DFT results

* rock salt zirconium nitride (Fm-3m): PBEsol bulk modulus 270 GPa [experiment: bulk modulus = 248 GPa]
* HfTa3Al2C2 (P3m1): PBEsol bulk modulus 191 GPa
* fcc gold, at 3 GPa: PBEsol bulk modulus 194 GPa [experiment: Au (Fm-3m) at ambient pressure: bulk modulus = 166 GPa (298 K)]
* palladinite (palladium oxide), at 5 GPa: PBEsol bulk modulus 207 GPa
* tetragonal LaAgSb2 (P4/nmm): PET-OMAD-S (machine-learned potential) bulk modulus 66 GPa [experiment: bulk modulus = 74 GPa (powder, synchrotron XRD in a diamond anvil cell)]
* face-centered cubic iridium: r2SCAN bulk modulus 378 GPa [experiment: bulk modulus = 355 GPa (fcc)]
* trigonal Hf2NbCN2 (P-3m1): r2SCAN bulk modulus 281 GPa
* BeSO4 (I-4), +1.2% biaxial strain in the (001) plane: PBEsol bulk modulus 31 GPa
* antifluorite potassium hexachloroplatinate (Fm-3m): PBEsol bulk modulus 16 GPa
* hexagonal niobium phosphide (P-6m2): LDA bulk modulus 206 GPa [experiment: NbP (I41md): bulk modulus = 207 GPa (synchrotron XRD in a diamond anvil cell)]
* cubic TaWMo2 (Fm-3m): PBEsol bulk modulus 276 GPa
* half-Heusler ZrCoBi: PET-OMAD-S (machine-learned potential) bulk modulus 123 GPa
* VNbCB (R3m): MACE-MPA-0 (machine-learned potential) bulk modulus 280 GPa
* B2 MgSc (Pm-3m): PET-OMAD-S (machine-learned potential) bulk modulus 47 GPa
* TiMoN2 (Imm2), -1.6% biaxial strain in the (001) plane: PBEsol bulk modulus 379 GPa
* vacancy-ordered double perovskite cesium platinum iodide: PET-MAD-S 1.6 (machine-learned potential) bulk modulus 9 GPa